First-principles data

rVV10 predicts that C₈H₆N₂O₂Te₄ [No. 2] (at 8 GPa) has a theoretical energy band gap of 0.00 eV. HSE06 gives CoAu₇ [No. 225] (remark: not the ground state) a compression modulus of 145 GPa. In the lab, Ni3Fe (Pm-3m) shows a saturation moment per atom of 1.183 μB (magnetic induction). LDA gives Ni3Fe [P63/mmc] a net magnetic moment μ of 1.10 μB per atom. r²SCAN predicts that In3GaAl3P7 [R3m] (+1% biaxial strain in the (0001) plane) has a volume of 22.9 A^3/atom. HSE06 gives Ag2SnS2Te [Cmc21] a volume of 27.5 A^3/atom. GW (G0W0 from r²SCAN) gives ZnHgSSe [No. 156] (-4.5% biaxial strain in the (10-10) plane, other dimensions held) a theoretical direct band gap of 1.416 eV. r²SCAN gives Rb₂GeBr₃Cl₂I [No. 8] (Cm order with 50% unlike pairs) a median energy of optical transitions of 7.771 eV. MACE-MPA-0 (machine-learned potential) gives Mg₄IrAuIn₂ [No. 187] an E_form of -0.32 eV per atom. Measurements on LiO (P63/mmc) find a volume of 8.37 Å³/atom (diffraction). PBEsol predicts that LiO [No. 64] has a volume of 8.6 A^3/atom. LDA predicts that HgSnSeTe [R3m] (remark: doubtful: it includes the strain energy of another functional's geometry) has an energy per atom referenced to the Amm2 structure of -106.9 meV atom⁻¹. r²SCAN predicts that HfZr2Ti2O10 [R3m] (at 5 GPa) has a volumetric strain of -1.808 %. PET-MAD-S 1.6 (machine-learned potential) predicts that Ag₂CuSiS₂Se₂ [No. 5] has a lowest ω_opt(Γ) (< 0 if imaginary) of 43.03 cm-1.